r²SCAN+D3(BJ) run on SnCl4 (P2/c) (remark: doubtful) finished: CBM effective mass = 0.83 m₀
vdW-DF-C09 run on Si2Ge2C (Cm) (remark: doubtful) finished: N(E) within ~0.2 eV of EF = 0.071 states/eV per atom
PBEsol+D3(BJ) run on Zn4SnSiO8 (I-4), -0.5% biaxial strain in the (110) plane finished: theoretical electronic band gap = 1.87 eV
GGA-PBEsol run on Mg2AgCd (Fm-3m), at 2 GPa finished: N(E) within ~0.2 eV of EF = 0.263 states/eV per atom, Fermi velocity averaged over the Fermi surface = 13.01 10⁵ m/s
DFT-LDA run on NaLaSn2O6 (Fm-3m), at 10 GPa finished: theoretical lowest direct band-gap energy E_dir = 2.642 eV
HSE03 run on PbGeO2 (P4/nmm) finished: theoretical lowest direct band-gap energy E_dir = 2.150 eV
DFT-LDA run on orthorhombic KNbO3, +1% uniaxial strain along [100] finished: strain energy Es = 1.448 meV/atom, σ_uniaxial (tensile > 0) = 3.717 GPa
GGA-PBE run on VAlB4 (Pmmm) finished: density ρ = 4.148 g cm⁻³, mean nearest-neighbour (NN) spacing = 1.927 Å, a = 2.981 Å, cell length b = 3.131 Å, unit-cell parameter c = 5.196 Å, average distance from the V site to its 12 nearest neighbors = 2.331 Å
GGA-PBEsol run on MnTi2SnO6 (R3) finished: CBM effective mass = 2.33 m₀
GGA-PBEsol run on Mo3S5Te, sheet finished: CBM effective mass = 0.71 m₀
PBE+U run on Ge2VO4 (P4_2/mbc) finished: a = 8.174 Å, unit-cell parameter c = 5.884 Å
SevenNet-0 (machine-learned potential) run on Sr2PbZrO6 (Fm-3m), at 2.5 GPa finished: cell volume per atom = 15.0 A^3/atom
MS2 run on ZrMoN2 (P4/mmm), on the lattice of ZrTiN2 finished: N(E) within ~0.2 eV of EF = 0.626 states/eV per atom, Fermi velocity averaged over the Fermi surface = 5.075 10⁵ m/s
GLLB-SC run on Sr2H2ClBr (P4mm) finished: CBM effective mass = 0.54 m₀
GW (G₀W₀@PBE) run on wurtzite InP finished: theoretical lowest direct band-gap energy E_dir = 1.373 eV [experimental value: InP (P63mc): band gap = 1.42 eV (nanostructure, 300 K, photoluminescence)]
SevenNet-l3i5 (machine-learned potential) run on L10 NiPt finished: lowest optical phonon frequency at Γ (imaginary shown as negative) = 180.3 cm⁻¹
r2SCAN meta-GGA run on PbGe11 (P3m1) finished: cell volume per atom = 24.2 A^3/atom
SCAN run on SnGeSi2O8 (P2/m) (remark: doubtful: it includes the strain energy of another functional's geometry) finished: heat of formation = -2.31 eV per atom
GGA-PBE run on Ge2STe (Pm), -0.8% biaxial strain in the (001) plane finished: distance from germanium to the furthest atom in its first coordination sphere = 2.541 Å, lattice strain Δd/d0 of the (001) planes = 0.043 %
r2SCAN meta-GGA run on Na2La2Ti3O10 (I4/mmm), at 4 GPa finished: CBM effective mass = 0.62 m₀
DFT-LDA run on rutile SnO2 (P4_2/mnm) finished: theoretical electronic band gap = 0.60 eV [experimental value: band gap = 3.5 eV (n-type electrode)]
PET-OMat-S (machine-learned potential) run on Fe2Ni4GeSi (P4/mmm), +2% biaxial strain in the (001) plane, other dimensions held finished: strain energy Es = 9.733 meV/atom, direction-averaged in-plane stress σip (positive for tension) = 6.483 GPa
rev-vdW-DF2 run on GeBi2Sb2Te7 (P3m1) finished: cell volume per atom = 32.5 A^3/atom
PBE+D3(BJ) run on Al2PAs (R3m) finished: theoretical electronic band gap = 1.35 eV
DFT-LDA run on BaSrZr2O6 (Pmm2) finished: lowest optical phonon frequency at Γ (imaginary shown as negative) = -105.3 cm⁻¹
DFT-LDA run on Pb6C5Ge (P3m1) finished: N(E) within ~0.4 eV of EF = 0.165 states/eV per atom
HSE06 hybrid DFT run on Ca2TiSnO6 (Amm2) finished: theoretical electronic band gap = 4.12 eV
PBE+D3(BJ) run on Pt2SSe3 (P3m1), +1.2% uniaxial strain along [11-20] finished: a = 3.725 Å, unit-cell parameter c = 9.488 Å, density ρ = 9.524 g cm⁻³, mean nearest-neighbour (NN) spacing = 2.486 Å, smallest first-neighbour distance of platinum = 2.439 Å, distance from platinum to the furthest atom in its first coordination sphere = 2.521 Å
GGA-PBE run on ScInN2 (C2/c) finished: cell volume per atom = 12.3 A^3/atom
PBE+D3(BJ) run on HfMoSe4 (P-3m1), +0.75% biaxial strain in the (0001) plane finished: N(E) within ~0.4 eV of EF = 0.187 states/eV per atom, strain energy Es = 1.285 meV/atom, direction-averaged in-plane stress σip (positive for tension) = 1.369 GPa
PET-OMat-S (machine-learned potential) run on Tl4As3 (R-3m) finished: cell volume per atom = 27.6 A^3/atom
GGA-PBE run on Mn2CdZnO4 (P4/mmm) (remark: not the ground state) finished: magnetization M = 1.24 μB/atom